Computed values

compound, space group, system, functional, result, experiment
monoclinic Li₂GeS₃ (lithium metathiogermanate), "Cc, #9", shear strain of +1.12% between the [001] and [010] directions, PBE+D3(BJ), direction-averaged hole mass mh (harmonic mean) 0.833 m₀, -
ScLuAlInO6, R3, -, SevenNet-0 (machine-learned potential), lowest optical-branch frequency at the BZ center (negative for an imaginary mode) 105.3 cm^-1, -
β-lithium nitride, "P6₃/mmc, #194", -, DFT (LDA), lowest optical-branch frequency at the BZ center (negative for an imaginary mode) 243.6 cm^-1; one-third of the trace of the high-frequency dielectric tensor 5.337; static refractive index n(0) averaged over directions 2.310; linear birefringence (e-ray index minus o-ray index) 0.180, Li3N (P6/mmm): refractive index = 2.12 (at 589 nm)
Li2NbBiO6, R-3, -, DFT-PBEsol, mean atomic volume 11.2 Å³/atom, -
zinc-blende CdS, F-43m, -, GW (G₀W₀@PBE), calculated bandgap 1.93 eV, "band gap = 2.42 eV (sphalerite, 298 K)"
InN (indium nitride), -, -0.5% isotropic strain within the (11-20) plane, PW91, mean atomic volume 16.3 Å³/atom, unstrained InN (P63mc): volume = 15.39 Å³/atom (diffraction)
monoclinic Sn₂Hg₆Se₅Te₃, "Pm, #6", -, DFT (LDA), electronic density of states near the Fermi level (within about 0.4 eV) 0.339 states/eV per atom, -
SnPbGeSi, Pmm2, -1.5% biaxial strain in the (001) plane, DFT-PBEsol, lattice parameter a 4.278 Å; unit-cell edge length b 4.284 Å; length of lattice vector c 18.75 Å; density 6.184 g cm⁻³; ⟨dNN⟩ 2.636 Å; minimum distance from Pb to its nearest neighbors 2.657 Å, -
trigonal As₃Se₂S, "P-3m1, #164", at p = 20 GPa, DFT-PBEsol, calculated bandgap 0.00 eV, -
cubic strontium nickel tungstate, -, -0.8% isotropic strain within the (111) plane, DFT-PBEsol, lattice parameter a 7.815 Å; density 7.149 g cm⁻³; ⟨dNN⟩ 2.087 Å; minimum distance from Sr to its nearest neighbors 2.750 Å; longest center-to-vertex distance in the Sr coordination polyhedron 2.778 Å; εzz (z normal to the (111) plane) 0.666 %, "Sr2NiWO6 (tetragonal double perovskite, I4/m): density = 6.97 g/cm³ (powder, nanostructure, 292 K, X-ray density, nanocrystalline, 49 nm crystallites, XRD Rietveld refinement)"
tetragonal Cs₂SnBrClI₄, "I4mm, #107", -1.5% isotropic strain within the (001) plane, DFT (LDA), mean atomic volume 35.2 Å³/atom, -
monoclinic Ti₅Cr₂N₇, "C2/m, #12", ordered C2/m structure with 48% unlike-atom pairs, SevenNet-0 (machine-learned potential), energy relative to the C2/m ordering with 38% unlike pairs -2.228 meV/atom, -
α-nickel(II) sulfide, -, +1.2% isotropic strain within the (11-20) plane, DFT-PBEsol, lattice parameter a 3.423 Å; length of lattice vector c 5.139 Å; density 5.863 g cm⁻³; ⟨dNN⟩ 2.335 Å; minimum distance from S to its nearest neighbors 2.335 Å; longest center-to-vertex distance in the S coordination polyhedron 2.368 Å, "unstrained NiS (NiAs type, P63/mmc): density = 5.5 g/cm³; unstrained NiS (β, NiAs type, P63/mmc): a = 3.443, c = 5.362 Å (quenched from 600 °C, X-ray powder diffraction)"
CdZnO2, P3m1, -, DFT-PBE, lowest optical-branch frequency at the BZ center (negative for an imaginary mode) 79.94 cm^-1, -
MoSnO4, Cmmm, +2.4% shear strain between [010] and [100], DFT-PBE, electronic density of states near the Fermi level (within about 0.4 eV) 0.407 states/eV per atom; max. atomic spin moment ms 1.469 μ_B; strain-induced change in total energy 0.866 meV/atom; τ_shear 0.947 GPa, -
pyrochlore cadmium osmate, -, uniaxial strain ∥ [111]: -1%, DFT-PBEsol, mean atomic volume 12.0 Å³/atom, -
orthorhombic HfZr₃O₈, "Amm2, #38", uniaxial strain ∥ [100]: +1.5%, DFT-PBE, calculated bandgap 4.06 eV, -
tetragonal YInN₂, "P4/nmm, #129", uniaxial strain ∥ [110]: -0.8%, DFT-PBE, mean atomic volume 13.9 Å³/atom, -
trigonal GeSi₄C₄Sn, "P3m1, #156", +1% isotropic strain within the (10-10) plane, DFT-r2SCAN, electronic density of states near the Fermi level (within about 0.2 eV) 0.096 states/eV per atom; strain-induced change in total energy 3.038 meV/atom; mean biaxial stress (tension positive) 3.554 GPa, -
CdSnS2, P-6m2, -, rev-vdW-DF2, mean atomic volume 30.5 Å³/atom, -
TiTaS₂Te₂, -, "2D sheet, both in-plane lattice constants changed by -1%", DFT-PBEsol, electronic density of states near the Fermi level (within about 0.2 eV) 0.593 states/eV per atom; strain-induced change in total energy 2.012 meV/atom; mean in-plane 2D stress (positive = tensile) -0.870 N/m, -
tetragonal Zn₂SSe, "P-4m2, #115", +0.75% isotropic strain within the (110) plane, HSE06@PBE, calculated smallest direct gap 2.440 eV, -
orthorhombic Hg₂Mn₂N, "Cmmm, #65", -, TPSS, total magnetic moment per atom 0.00 Bohr magnetons per atom, -
monoclinic MgZnW₂O₈, "P2, #3", -, PBE0@PBE, calculated smallest direct gap 5.599 eV, -